First-principles data

DFT (r2SCAN) run on VY2P2O2 [P-6m2], P = 2.5 GPa (remark: doubtful) finished: near-Fermi-level density of states (DOS, window half-width ≈ 0.2 eV) = 0.183 states/eV per atom
PET-OMat-S (machine-learned potential) run on CoMoGe [P-62m] finished: lowest zone-center optical phonon frequency (negative if imaginary) = 96.07 cm⁻¹
DFT (PBE) run on InGa3AlAs5 [Imm2] finished: calculated bandgap energy = 0.19 eV
PET-OMAD-S (machine-learned potential) run on V2W [Fd-3m], in the unit cell of TaV2 finished: incompressibility = 186 GPa
DFT (PBE) run on Ba2BiTaO6 [P4/mmm] finished: unit-cell edge length a = 4.321 Å, unit cell dimension c = 8.697 Å, mass density = 7.779 g/cm³, average nearest-neighbor distance ⟨d_NN⟩ = 2.271 Å
DFT (LDA) run on Cr [Im-3m], P = 6 GPa finished: calculated bandgap energy = 0.00 eV; vs experimental value: Cr (Im-3m) at ambient pressure: band gap 0 eV (a metal, no gap)
DFT (PBE) run on PbSiGe2 [P-4m2] finished: average volume per atom = 27.2 Å³ per atom
MACE-MPA-0 (machine-learned potential) run on TaLaSr2N4 [C2/m] (remark: without LO-TO splitting) finished: ω_max(Γ) = 563 cm⁻¹